- jamesonite Pb4FeSb6S14: r2SCANh spin contribution to the Fe magnetic moment 3.46 μB
- zinc-blende GaP (space group F-43m): r2SCAN-L cell parameter a 5.458 angstrom; vs experimental value: a = 5.45 Å (zincblende, table headed low temperature)
- calcium subnitride (space group R-3m, No. 166): revTPSS heat of formation -0.80 eV atom⁻¹
- yttrium indate (space group P63cm, No. 185): HSE06+D3 (remark: of the electrons alone, at long wavelengths) refr. index 1.94, optical birefringence 0.0242
- InTe (space group Fm-3m): HSE06+D3 TO phonon frequency at Γ 96.5 cm^-1
- GdPd3 (space group Pm-3m, No. 221): r2SCAN+D3 V/N 17.1 Å^3/atom; vs experimental value: volume 16.98 Å³/atom (diffraction)
- manganese dibromide (space group P-3m1, No. 164): vdW-DF-cx theoretical bandgap energy 1.91 eV; vs experimental value: MnBr2 (P-3m1): band gap 4.4 eV (film, 1 layer, 1.7 K, scanning tunnelling spectroscopy)
- D022 vanadium trialuminide (space group I4/mmm, No. 139): vdW-DF2 cell parameter a 3.794 angstrom, lattice constant c 8.398 angstrom; vs experimental value: a = 3.78, c = 8.321 Å (D022)
- wurtz-kesterite Li2ZnSnSe4: vdW-DF-cx theoretical minimum direct energy gap 1.53 eV; vs experimental value: band gap 2.0 eV (powder, diffuse reflectance)
- altaite (lead(II) telluride), on the r2SCAN+rVV10 structure: CAM-B3LYP theoretical minimum direct energy gap 3.32 eV; vs experimental value: smallest direct gap 0.32 eV (rocksalt, 300 K, direct)
- Tl2BiP2S7 (space group C2/c, No. 15): r2SCAN0 cell parameter a 23.236 angstrom, b 6.764 angstrom, lattice constant c 18.947 angstrom, unit cell parameter beta 120.71 deg
- tetragonal bismuthyl iodide, on the r2SCAN+rVV10 structure: r2SCANh theoretical minimum direct energy gap 2.73 eV; vs experimental value: smallest direct gap 1.94 eV (298 K, optical absorption)